Calculated properties

beta-PdCu / OFR2 / volume per atom 13.0 Å3/atom; vs experiment: volume 13.34 Å³/atom (diffraction)
orthorhombic Ga3AlAs2Sb2 (No. 25), (100)-plane biaxial strain: -0.8% / MACE-MPA-0+D3(BJ) (machine-learned potential) / volume per atom 25.4 Å3/atom
rock-salt ScP (Fm-3m) / HISS / volume per atom 18.7 Å3/atom; vs experiment: volume 18.74 Å³/atom (diffraction)
triclinic NaTe (No. 2) / PBEsol / volume per atom 34.5 Å3/atom
orthorhombic CdMgS2 (No. 31), uniaxially strained by -1.2% along [001] / PBEsol / volume per atom 23.5 Å3/atom
hexagonal salt of tartar (K2CO3) (No. 193) / HSE06 / volume per atom 15.3 Å3/atom; vs experiment: K2CO3 (P21/c): volume 15.66 Å³/atom (diffraction)
Ti2TaNbCu8 (C2/m), +2% biaxial strain in the (010) plane / PET-OMAD-S (machine-learned potential) / volume per atom 13.4 Å3/atom
rhombohedral Ti2AlC (No. 166), (11-20)-plane biaxial strain: -1.5% / PBEsol / volume per atom 13.4 Å3/atom
rhombohedral GeAs2Te4 (No. 166) / rVV10 / volume per atom 29.2 Å3/atom
rhombohedral NaAlSe2 (No. 166) / PBEsol / volume per atom 20.7 Å3/atom; vs experiment: NaAlSe2 (C2/c): volume 24.88 Å³/atom (diffraction)
tetragonal TeSe2 (No. 92) / PET-OMat-S (machine-learned potential) / volume per atom 32.3 Å3/atom
TaTi2W3 (P4/mmm) / vdW-DF2 / volume per atom 17.3 Å3/atom